| Compound | Space group | System | expt. | Functional | Remark | Result |
|---|---|---|---|---|---|---|
| Y2Si3N4O3 melilite | - | - | - | DFT-PBEsol | - | formation enthalpy -2.23 eV per atom |
| Si3C(11-20) | P3m1 | t_film = 6.8 Å | - | r²SCAN+D4 | - | ionisation energy 4.85 eV |
| PtAu(10-10) | R-3m | t_film = 4.9 Å | - | DFT-PBE | - | average nearest-neighbor distance ⟨dNN⟩ 2.692 angstrom; distance between the top and bottom atomic planes of the slab 3.249 angstrom; min. internuclear distance 2.659 angstrom |
| ferroelectric orthorhombic HfO2(100) | - | t_film = 5.2 Å | bulk HfO2 (monoclinic, P21/c): smallest direct gap 5.61 eV (powder, 300 K, diffuse reflectance) | HSEsol | doubtful: the cells may differ in a second way, such as a distortion that only some of them made, so their differences needn't come from the stated change | computed Eg^dir 5.572 eV |